Simulation summary

Within r2SCAN+rVV10, antimony selenide bromide [Pnma] is found to have a static relative permittivity of 66.

When ZrTiO4 (disordered (high-temperature form), Pbcn) is measured, the static permittivity is 42.4 (ceramic, at 8.3 GHz, 94% dense, quenched, cation-disordered). Within r2SCAN meta-GGA, ZrTiO4 [Cmm2] is found to have a static relative permittivity of 39.

Measurements on SmScO3 (Pnma) find a static permittivity of 24 (capacitance at room temperature). samarium scandium oxide [Pnma] was studied in r2SCAN meta-GGA, where its static relative permittivity equals 24.

Within r2SCAN+rVV10, brannerite-type cadmium metavanadate is found to have a static relative permittivity of 20.

sodium rhenate(VII) [I-42m] was studied in r2SCAN meta-GGA, where its static relative permittivity equals 5.

When BiVO4 (monoclinic scheelite) is measured, the static permittivity is 68 (ceramic, at microwave frequency). tetragonal scheelite bismuth vanadium tetraoxide [I4<sub>1</sub>/a] was studied in r2SCAN meta-GGA, where its static relative permittivity equals 75.

When HBO2 (II, P21/c) is measured, the static permittivity is 4.21 (ceramic, microwave frequency, cold sintered, 94.5% dense). Within r2SCAN meta-GGA, metaboric acid [Cc] is found to have a static relative permittivity of 6.

Within r2SCAN+rVV10, CsBa<sub>2</sub>SnS<sub>4</sub>Cl [P2<sub>1</sub>/c] is found to have a static relative permittivity of 10.

SeO2 [Pmc21] was studied in r2SCAN meta-GGA, where its static relative permittivity equals 8.

Within r2SCAN+rVV10, Pb<sub>2</sub>HgO<sub>2</sub>I<sub>2</sub> [C2/m] is found to have a static relative permittivity of 22.

Within r2SCAN meta-GGA, Li2MgCl4 [Pc] is found to have a static relative permittivity of 4.

MgSbSe<sub>2</sub>I [C2/m] was studied in r2SCAN+rVV10, where its static relative permittivity equals 24.